When Zr₂Pt₃S₃Se₇ (P3m1) is calculated with rev-vdW-DF2, the mean atomic volume is 21.7 Å³ per atom. When ordered K₀.₂₅Rb₀.₇₅LiTe (Pmm2) is calculated with PBEsol, the mean atomic volume is 30.9 Å³ per atom. When Fe2NiAl3 (P4/mmm) is calculated with MACE-MPA-0 (machine-learned potential), the mean atomic volume is 11.7 Å³ per atom. When NbTe₄ (P4/mcc) (+1.5% axial strain in the [001] direction) is calculated with PBEsol, the mean atomic volume is 28.6 Å³ per atom. When unstrained NbTe4 (P4/mcc) is measured, the volume is 28.88 Å³/atom (diffraction).